{"formula": "Tl4SiGe3P4", "sg": "Cm", "xc": "r2SCAN+SOC", "mean atomic volume [Å^3/atom]": 25.4}
{"formula": "rhombohedral ordered Si₀.₅Ge₀.₅", "sg": "R3̄m", "xc": "DFT (r2SCAN)", "mean atomic volume [Å^3/atom]": 21.4}
{"formula": "cubic SnTi₃", "sg": "Pm3̄m", "case": "+0.8% biaxial strain in the (001) plane", "xc": "r2SCAN+SOC", "mean atomic volume [Å^3/atom]": 18.0}
{"formula": "orthorhombic Ga₃AsSb₂", "sg": "Imm2", "xc": "DFT (r2SCAN)", "mean atomic volume [Å^3/atom]": 26.7}
{"formula": "monoclinic ordered ScCuSTe₀.₅Se₀.₅", "sg": "Cm", "xc": "hybrid DFT (HSE06)", "mean atomic volume [Å^3/atom]": 21.1}
{"formula": "cubic RuV₂Ti", "sg": "F4̄3m", "xc": "hybrid DFT (HSE06)", "mean atomic volume [Å^3/atom]": 13.6}
{"formula": "trigonal LiScS₂", "sg": "P3m1", "xc": "PET-MAD-S 1.6 (machine-learned potential)", "mean atomic volume [Å^3/atom]": 19.6}
{"formula": "tetragonal Ga₄BAs₅", "sg": "I4̄m2", "xc": "CHGNet 0.3.0 (machine-learned potential)", "mean atomic volume [Å^3/atom]": 21.2}
{"formula": "orthorhombic iron diboride (FeB₂)", "sg": "Pnma", "xc": "DFT (r2SCAN)", "mean atomic volume [Å^3/atom]": 7.1, "observed": "FeB2 (P6/mmm): volume = 8.12 Å³/atom (diffraction)"}
{"formula": "monoclinic ordered Sc₀.₅Ga₀.₂₅Al₀.₂₅N", "sg": "C2/m", "case": "at 2 GPa", "xc": "MS0", "mean atomic volume [Å^3/atom]": 10.1}
{"formula": "TaAuCuZn", "sg": "F-43m", "xc": "hybrid DFT (HSE06)", "mean atomic volume [Å^3/atom]": 15.4}
{"formula": "rhombohedral ordered Sc₀.₂₅In₀.₂₅Al₀.₅N", "sg": "R3̄m", "case": "-1.2% biaxial strain in the (0001) plane", "xc": "DFT (LDA)", "mean atomic volume [Å^3/atom]": 9.7}
{"formula": "rhombohedral ordered ZnS₀.₄Se₀.₄Te₀.₂", "sg": "R3m", "case": "+3% biaxial strain in the (10-10) plane", "xc": "DFT (LDA)", "mean atomic volume [Å^3/atom]": 22.3}
{"formula": "MnP-type nickel monosilicide", "sg": "Pnma", "case": "+2% uniaxial strain along [100]", "xc": "r2SCAN+rVV10", "mean atomic volume [Å^3/atom]": 11.9, "observed": "unstrained NiSi (Pnma): volume = 12.10 Å³/atom (diffraction)"}
{"formula": "cubic ordered Ti₃Al₀.₅Ga₀.₅C", "sg": "Fm3̄m", "xc": "DFT (LDA)", "mean atomic volume [Å^3/atom]": 13.7}
{"formula": "rhombohedral ordered In₀.₅Ga₀.₅N", "sg": "R3m", "xc": "DFT (r2SCAN)", "mean atomic volume [Å^3/atom]": 13.5}
{"formula": "tetragonal Au₄V", "sg": "I4/mmm", "case": "+3% biaxial strain in the (001) plane", "xc": "DFT (PBEsol)", "mean atomic volume [Å^3/atom]": 16.4}
{"formula": "orthorhombic ordered InP₀.₂As₀.₆Sb₀.₂", "sg": "Imm2", "xc": "GFN1-xTB (tight binding)", "mean atomic volume [Å^3/atom]": 29.0}
{"formula": "rhombohedral AlGa₃BN₅", "sg": "R3m", "xc": "HISS+SOC", "mean atomic volume [Å^3/atom]": 9.9}
{"formula": "LiFeF4", "sg": "Cmmm", "xc": "DFT (PBEsol)", "mean atomic volume [Å^3/atom]": 10.9}
{"formula": "KB3S5", "sg": "P1", "case": "-1.2% uniaxial strain along [010]", "xc": "MACE-MPA-0 (machine-learned potential)", "mean atomic volume [Å^3/atom]": 21.5}
{"formula": "Ca2ZrSnN4", "sg": "P2/m", "case": "at 4 GPa", "xc": "MACE-MPA-0 (machine-learned potential)", "mean atomic volume [Å^3/atom]": 13.1}
{"formula": "tetragonal ordered Mg₀.₅Zn₀.₅C₂N₂S₂", "sg": "I4̄", "xc": "DFT (LDA)", "remark": "doubtful: it relaxed to a cell whose proportions differ from the given one's by over 8%", "mean atomic volume [Å^3/atom]": 17.0}
{"formula": "monoclinic Cd₂AgCuBa₂S₅", "sg": "Cm", "case": "+0.75% biaxial strain in the (001) plane", "xc": "hybrid DFT (HSE06)", "mean atomic volume [Å^3/atom]": 24.3}